Calculated properties

Nb4CrOsB4 (P4/m) by HSE06 → D(E) averaged from about 0.2 eV below to about 0.2 eV above E_F 0.314 states/eV per atom, isotropic shear modulus μ (Hill approximation) 205.4 GPa, Young's modulus (Voigt–Reuss–Hill average) 501.8 GPa, C11 569.2 GPa, C12 143.6 GPa, C13 202.4 GPa
NiAg3 (P4/nmm) by PBEsol → D(E) averaged from about 0.2 eV below to about 0.2 eV above E_F 0.605 states/eV per atom, spin polarization near the Fermi level -39.57 %, maximum local spin moment 0.414 μ_B, m_L (most magnetic element) 0.039 μ_B
SnTaNbTe6 (Cm) by mBEEF (remark: doubtful) → D(E) averaged from about 0.2 eV below to about 0.2 eV above E_F 0.390 states/eV per atom
Hf2Pd3Au4 (C2/m), +2.4% uniaxial strain along [010], other dimensions held by r2SCAN → D(E) averaged from about 0.2 eV below to about 0.2 eV above E_F 0.322 states/eV per atom, E_strain 6.806 meV/atom, uniaxial stress σ (positive in tension) 5.178 GPa
TaFe2B4 (Immm) by MS-B86bl → D(E) averaged from about 0.2 eV below to about 0.2 eV above E_F 0.330 states/eV per atom, spin polarization near the Fermi level -38.26 %, maximum local spin moment 1.089 μ_B
InGaSSe2 (P3m1) by r²SCAN+rVV10 → D(E) averaged from about 0.2 eV below to about 0.2 eV above E_F 0.119 states/eV per atom
YbPt (Pm-3m), under biaxial strain of +2.4% in the (111) plane, other dimensions fixed by HSE06 → D(E) averaged from about 0.2 eV below to about 0.2 eV above E_F 0.408 states/eV per atom, mean Fermi speed 1.985 10⁵ m/s, E_strain 13.37 meV/atom, direction-averaged in-plane stress σ_ip (positive for tension) 3.848 GPa
Ca2Cu3PdGe2P2 (C2), +0.8% biaxial strain in the (001) plane by PBEsol → D(E) averaged from about 0.2 eV below to about 0.2 eV above E_F 0.265 states/eV per atom, E_strain 0.958 meV/atom, direction-averaged in-plane stress σ_ip (positive for tension) 1.264 GPa
Pt3Au2Ga2 (R-3m) by r2SCAN → D(E) averaged from about 0.2 eV below to about 0.2 eV above E_F 0.392 states/eV per atom, isotropic shear modulus μ (Hill approximation) 25.53 GPa, Young's modulus (Voigt–Reuss–Hill average) 72.80 GPa, isotropic Poisson ratio (VRH) 0.426, aggregate compressional wave velocity V_P 3.509 km/s, transverse wave speed c_T in a polycrystalline solid 1.262 km/s
Ca2FeTaO6 (P4/mmm) by TPSS → D(E) averaged from about 0.2 eV below to about 0.2 eV above E_F 0.278 states/eV per atom, spin polarization near the Fermi level -48.16 %, maximum local spin moment 3.194 μ_B
CaLaAuCd (F-43m), lattice parameters set to CaLaAuZn values by r2SCAN → D(E) averaged from about 0.2 eV below to about 0.2 eV above E_F 0.646 states/eV per atom, mean Fermi speed 4.651 10⁵ m/s, isotropic shear modulus μ (Hill approximation) 23.15 GPa, Young's modulus (Voigt–Reuss–Hill average) 62.70 GPa, C11 94.44 GPa, C12 60.15 GPa
Sb2GaP2As (I4mm) by LDA → D(E) averaged from about 0.2 eV below to about 0.2 eV above E_F 0.289 states/eV per atom
BaCuSeO6 (P312), lattice parameters set to BaCuTeO6 values by r2SCAN → D(E) averaged from about 0.2 eV below to about 0.2 eV above E_F 0.548 states/eV per atom
Sc4CoAg3 (P4/mmm) by BLYP → D(E) averaged from about 0.2 eV below to about 0.2 eV above E_F 0.894 states/eV per atom, spin polarization near the Fermi level -4.32 %, maximum local spin moment 0.566 μ_B
Mg2Si3 (Pnnm) by r2SCAN (remark: doubtful) → D(E) averaged from about 0.2 eV below to about 0.2 eV above E_F 0.432 states/eV per atom
Nb2TiN3 (Immm), (100) in-plane biaxial strain of +1.5% by r²SCAN+D3(BJ) → D(E) averaged from about 0.2 eV below to about 0.2 eV above E_F 0.413 states/eV per atom, E_strain 8.099 meV/atom, direction-averaged in-plane stress σ_ip (positive for tension) 8.258 GPa
K2Pd (P6/mmm) by PBEsol → D(E) averaged from about 0.2 eV below to about 0.2 eV above E_F 0.315 states/eV per atom, mean Fermi speed 6.998 10⁵ m/s, isotropic shear modulus μ (Hill approximation) 3.79 GPa, Young's modulus (Voigt–Reuss–Hill average) 10.61 GPa, C11 27.85 GPa, C12 23.76 GPa
HfZr3Mo2Si4 (Amm2), -2% biaxial strain in the (001) plane by HSE12 (remark: doubtful: the average over energy may be far from the value at the Fermi level itself, and can even change the other way) → D(E) averaged from about 0.2 eV below to about 0.2 eV above E_F 0.221 states/eV per atom
Y3PbC (Pm-3m), (110) in-plane biaxial strain of +1.6% by HSE06 → D(E) averaged from about 0.2 eV below to about 0.2 eV above E_F 0.389 states/eV per atom
TiCr5Ga2 (P-4m2) by PBEsol → D(E) averaged from about 0.2 eV below to about 0.2 eV above E_F 0.787 states/eV per atom
Ag4Mg5Ga (P4/mmm) by SCAN+rVV10 (remark: doubtful: it relaxed to a cell whose proportions differ from the given one's by over 8%) → D(E) averaged from about 0.2 eV below to about 0.2 eV above E_F 0.267 states/eV per atom
TiRuSi (P-62m) by HSE06 → D(E) averaged from about 0.2 eV below to about 0.2 eV above E_F 0.377 states/eV per atom
YbAu2 (P6/mmm) by LAK → D(E) averaged from about 0.2 eV below to about 0.2 eV above E_F 0.251 states/eV per atom, mean Fermi speed 10.00 10⁵ m/s
MgCdZn2Se4 (I-4m2) by PBEsol → D(E) averaged from about 0.2 eV below to about 0.2 eV above E_F 0.222 states/eV per atom
TiMnFe4 (F-43m), shear strain of +2.25% between the [001] and [110] directions by AM05 → D(E) averaged from about 0.2 eV below to about 0.2 eV above E_F 0.861 states/eV per atom, spin polarization near the Fermi level 17.63 %, maximum local spin moment 3.175 μ_B
Ti2PtCuAl2 (P-6m2), under uniaxial strain of -2.4% in the [1-100] direction, other dimensions fixed by OFR2 → D(E) averaged from about 0.2 eV below to about 0.2 eV above E_F 0.859 states/eV per atom
Zr6In2N (P4/mmm) by PBEsol → D(E) averaged from about 0.2 eV below to about 0.2 eV above E_F 0.999 states/eV per atom
CoV (Pm-3m), -1% uniaxial strain along [110] by LAK → D(E) averaged from about 0.2 eV below to about 0.2 eV above E_F 0.352 states/eV per atom, mean Fermi speed 2.682 10⁵ m/s, spin polarization near the Fermi level 75.12 %, maximum local spin moment 1.767 μ_B, E_strain 1.118 meV/atom, uniaxial stress σ (positive in tension) -2.654 GPa
Mn2CdGa (P4/mmm) by r2SCAN → D(E) averaged from about 0.2 eV below to about 0.2 eV above E_F 0.561 states/eV per atom, mean Fermi speed 4.772 10⁵ m/s, spin polarization near the Fermi level -46.12 %, maximum local spin moment 3.793 μ_B
hcp Co (P63/mmc), -2.4% uniaxial strain along [1-100], other dimensions held by HISS → D(E) averaged from about 0.2 eV below to about 0.2 eV above E_F 0.471 states/eV per atom, spin polarization near the Fermi level -58.78 %, maximum local spin moment 2.085 μ_B [lab value: unstrained Co (P63/mmc): ordered moment = 1.71 μB (powder, for Co)]
Sc2PdSb3 (P-4m2), (001) in-plane biaxial strain of -0.75% by r2SCAN → D(E) averaged from about 0.2 eV below to about 0.2 eV above E_F 0.556 states/eV per atom, E_strain 1.265 meV/atom, direction-averaged in-plane stress σ_ip (positive for tension) -1.167 GPa
Hf2VSn (P4/mmm) by TASK → D(E) averaged from about 0.2 eV below to about 0.2 eV above E_F 0.674 states/eV per atom, mean Fermi speed 3.626 10⁵ m/s